| Crystal | Space group | System | Method | Remark | Highest-frequency Γ mode without LO–TO splitting [cm^-1] | experiment |
|---|---|---|---|---|---|---|
| O6 Pb1 Ta2 | C2/m | - | hybrid DFT (HSE06) | without LO-TO splitting | 855 | - |
| Co4PtNi | P6/mmm | at 6 GPa | PET-OMat-S (machine-learned potential) | without LO-TO splitting | 296 | - |
| Ga3 In1 P2 Sb2 | P3m1 | (0001)-plane biaxial strain: +3%, cell clamped out of plane | PET-OMat-S (machine-learned potential) | without LO-TO splitting | 315 | - |
| Ga2 Na2 Se1 Te3 | C2 | - | DFT-PBEsol | without LO-TO splitting | 235 | - |
| Ba1 In1 N1 | P4/nmm | - | DFT-PBEsol | without LO-TO splitting | 556 | - |
| Au3 Ta1 Te4 | P-43m | - | DFT (LDA) | without LO-TO splitting | 193 | - |
| Pd1 Ti5 | Cmmm | [100] axis strained uniaxially by +3% | DFT-PBEsol | without LO-TO splitting | 264 | - |
| Ge2C | I-4m2 | - | MACE-MPA-0 (machine-learned potential) | without LO-TO splitting | 539 | - |
| WMoO6 | R3m | at 6 GPa | hybrid DFT (HSE06) | without LO-TO splitting | 1129 | - |
| Ir1 Na1 Se2 | P-3m1 | - | DFT-PBEsol | without LO-TO splitting | 226 | - |
| In1 Rh2 Sn3 | Fmm2 | - | PET-OMat-S (machine-learned potential) | without LO-TO splitting | 216 | - |
| γ-Ni2SiO4 | - | biaxially strained by -1.5% in the (111) plane | rigid-ion Morse (force field) | without LO-TO splitting | 915 | unstrained Ni2SiO4 (Fd-3m): highest zone-centre phonon = 848 cm⁻¹ (Raman) |
| TaNi2Pb | Fm-3m | - | DFT-PBEsol | without LO-TO splitting | 158 | - |
| S1 Se2 | C2 | biaxially strained by -0.5% in the (010) plane | rVV10 | doubtful: it relaxed to a cell whose proportions differ from the given one's by over 8%; without LO-TO splitting | 288 | - |
| K4H2ClBr | P2/m | +3% biaxial strain in the (001) plane, other dimensions held | PET-OMat-S (machine-learned potential) | without LO-TO splitting | 533 | - |
| AlMo4 | I4/m | - | DFT (r2SCAN) | without LO-TO splitting | 324 | - |
| Cu1 In1 Te2 | I-42d | -3% uniaxial deformation along [100], cell otherwise fixed | DFT (r2SCAN) | without LO-TO splitting | 181 | - |
| Pd1 Pt1 Si4 | P4/mmm | - | DFT (LDA) | without LO-TO splitting | 388 | - |
| In2 S3 | R-3m | - | r2SCAN+rVV10 | without LO-TO splitting | 298 | In2 S3 (tetragonal defect spinel, I41/amd): highest zone-centre phonon = 367 cm⁻¹ (Raman scattering) |
| Cd4 S1 Se3 | R3m | biaxially strained by +1% in the (0001) plane | PET-OMat-S (machine-learned potential) | without LO-TO splitting | 254 | - |
| L1₁-ordered PtCu | - | (11-20)-plane biaxial strain: +4.5%, cell clamped out of plane | PET-OMAD-S (machine-learned potential) | without LO-TO splitting | 183 | - |
| Se1 Ti1 | P6_3/mmc | - | DFT (LDA) | without LO-TO splitting | 281 | - |
| Fe1 Ni1 P1 | P-62m | shear strain of +1.8% between the [11-20] and [0001] directions | DFT (r2SCAN) | without LO-TO splitting | 410 | - |
| Ge1 P2 Pb1 | I-42d | using the CdGeP2 cell parameters | rev-vdW-DF2 | without LO-TO splitting | 407 | - |
| RbCd4P2Sb | R-3m | - | DFT (r2SCAN) | without LO-TO splitting | 267 | - |
| Zn2ZrO4 | Pbam | - | rigid-ion Morse (force field) | without LO-TO splitting | 818 | - |
| Ba3Au2Cd2As4 | P-3m1 | - | hybrid DFT (HSE06) | without LO-TO splitting | 169 | - |
| Al1 Ba2 Mg3 | R-3m | - | DFT (r2SCAN) | without LO-TO splitting | 223 | - |
| Ag2SiSe2Te | Cmc21 | - | PET-OMat-S (machine-learned potential) | without LO-TO splitting | 412 | - |
| CdAlGaSe2Te2 | C2 | - | DFT (r2SCAN) | without LO-TO splitting | 340 | - |
| TeO3 | R-3c | +1.5% uniaxial strain along [0001] | DFT-PBEsol | without LO-TO splitting | 789 | - |
| In1 Zn3 | I4/mmm | - | DFT (r2SCAN) | without LO-TO splitting | 159 | - |